DFT results

At the HSE06@PBE level, Ba$_2$BiNbO$_6$ [Amm2] shows a theoretical minimum vertical band gap of 1.772 eV. Experiment gives Ba2BiNbO6 (double perovskite, R-3) a smallest direct gap of 3.24 eV (film, UV-vis transmission and reflection).

According to r2SCAN+SOC, HfZrTi$_2$O$_8$ [Pmm2] (uniaxially strained by +2.4% along [001]) has a theoretical minimum vertical band gap of 2.695 eV.

At the PET-MAD-S 1.6 (machine-learned potential) level, defect chalcopyrite HgGa2Se4 [I-4] (-2% biaxial strain in the (110) plane) shows a strain-induced change in total energy of 5.058 meV atom⁻¹ and a mean in-plane stress (negative in compression) of -1.599 GPa.

According to PBEsol, NaLaHf$_2$O$_6$ [I$\bar{4}$2m] (remark: doubtful) has a m$_e$* of 1.19 mₑ.

According to r2SCAN, Ni6GaSi [P4/mmm] has a theoretical energy band gap of 0.0 eV.

At the CHGNet 0.3.0 (machine-learned potential) level, HfSiC$_2$ [P6$_3$mc] (uniaxially strained by +1.5% along [11$\bar{2}$0]) shows a strain-induced change in total energy of 1.253 meV atom⁻¹ and an axial stress under uniaxial loading (tensile positive) of 2.149 GPa.

According to PBE, Pb$_2$MgS$_2$Se [P$\bar{3}$m1] (+3% (0001) biaxial strain) has a lowest optical phonon frequency at Γ (imaginary shown as negative) of 46.00 cm^-1.

At the MACE-MPA-0 (machine-learned potential) level, trirutile cobalt tantalate (uniaxially strained by -0.75% along [100]) shows a volume of 12 Å³/atom. As measured, unstrained CoTa2O6 (P42/mnm) has a volume of 11.43 Å³/atom (diffraction).

According to PBEsol, GaAl$_6$Sb$_7$ [I$\bar{4}$m2] (-0.5% (001) biaxial strain) has a volume of 29 Å³/atom.

At the r2SCAN+rVV10 level, zinc-blende mercury selenide [F$\bar{4}$3m] shows a volume of 29 Å³/atom. Measurements on it find a volume of 28.15 Å³/atom (diffraction).

At the r2SCAN level, AgCr$_2$ReO$_8$ [I$\bar{4}$] shows a net magnetization of 0.3 μ_B/atom.

At the PBEsol level, MnFe$_3$B$_4$ [Pm] (-1% (001) biaxial strain) shows a volume of 8 Å³/atom.